First-principles data

[PET-OMAD-S (machine-learned potential)] ZnSe [P3m1]: volume per atom = 22.4 Å3/atom [experiment: ZnSe (F-43m): volume = 22.55 Å³/atom (diffraction)]
[GGA-PBEsol] SrLuSb [I4/mmm]: near-Fermi-level density of states (DOS, window half-width ≈ 0.2 eV) = 1.090 states/eV per atom, modulus of rigidity (Hill average) = 26.23 GPa, isotropic Young's modulus in the Voigt–Reuss–Hill (VRH) scheme = 65.95 GPa, C11 = 76.90 GPa, C12 = 32.13 GPa, C13 = 24.37 GPa